Simulation summary

With PET-OMat-S (machine-learned potential), we obtain for Cd₃Zn₃S₅Te (P3m1) a volume of 24 Å³ per atom. Calculations on Ge₂N₂O (Imm2) with PET-MAD-S 1.6 (machine-learned potential) yield a volume of 14 Å³ per atom. Experimentally, Ge2N2O (Cmc21) has a volume of 13.68 Å³/atom (diffraction). Calculations on body-centered cubic Ni with AM05 yield a volume of 10 Å³ per atom. Measurements on Ni (Fm-3m) find a volume of 10.94 Å³/atom (diffraction). With PET-MAD-S 1.6 (machine-learned potential), we obtain for HfIr2NiSi4 (Pm) (+0.8% biaxial strain in the (010) plane) a volume of 15 Å³ per atom. Calculations on CoNiGeSi (Pmc2₁) (uniaxial strain ∥ [010]: -1.5%) with PET-OMat-S (machine-learned potential) yield a volume of 13 Å³ per atom. Calculations on Y₂GaInN₄ (Cm) with PBE yield a volume of 13 Å³ per atom. Calculations on Li3FeN2 (Ibam) (at 4 GPa) with MACE-MPA-0 (machine-learned potential) yield a volume of 9 Å³ per atom. With PET-OMat-S (machine-learned potential), we obtain for MgLa₂S₄ (Fd-3m) (pressure: 4.5 GPa) a volume of 26 Å³ per atom. Calculations on Ti₂CN (Pmm2) (ε_biax = +1.2% in the (100) plane) with PBE yield a volume of 11 Å³ per atom. Calculations on HgS (Cmc2₁) with PBE yield a volume of 27 Å³ per atom. In experiments on HgS (F-43m), the volume is 25.05 Å³/atom (diffraction). Calculations on NbP (I4₁md) with AM05 yield a volume of 15 Å³ per atom. Calculations on Pb₂Cd₃ZnSe₆ (P4/mmm) (pressure: 1.5 GPa) with PET-OMAD-S (machine-learned potential) yield a volume of 23 Å³ per atom.